Comparing methods with experiment: C66

### hexagonal GaS
| source | value | notes |
|---|---|---|
| expt. | 44.3 GPa | Brillouin scattering by Polian et al. |
| r2SCAN0 | 46.5 GPa | calculated |
| r2SCAN+rVV10 | 45.5 GPa | calculated |
| revPBE+D3 | 42.3 GPa | calculated |
| PBE0 | 41.1 GPa | calculated |
| DFT (LDA) | 45.2 GPa | calculated |
| DFT (r2SCAN) | 44 GPa | calculated |
| vdW-DF2 | 33.5 GPa | calculated |
| DFT-PBEsol | 41.5 GPa | calculated |

### HoNi2B2C (I4/mmm)
| source | value | notes |
|---|---|---|
| expt. | 151.5 GPa | 77 K, sound velocity |
| DFT (r2SCAN) | 145 GPa | calculated |

### tetragonal BaTiO3 (P4mm)
| source | value | notes |
|---|---|---|
| expt. | 113 GPa | tetragonal, single crystal, 298 K, constant electric field |
| expt. | 113.12 GPa | tetragonal, single crystal, 298 K |
| expt. | 134 GPa | - |
| HSE06+D3 | 142 GPa | calculated |

### powellite (CaMoO4)
| source | value | notes |
|---|---|---|
| expt. | 46.1 GPa | single crystal, 293 K |
| expt. | 45.1 GPa | single crystal |
| expt. | 45 GPa | tetragonal 4/m, single crystal |
| DFT (r2SCAN) | 46.1 GPa | calculated |
| PBE+U | 37 GPa | calculated |
| vdW-DF-cx | 42.5 GPa | calculated |
| r2SCAN0 | 49.2 GPa | calculated |
| DFT-PBE | 36.9 GPa | calculated |
| DFT-PBEsol | 40.5 GPa | calculated |
| PBE0 | 42.6 GPa | calculated |
| hybrid DFT (HSE06) | 42.1 GPa | calculated |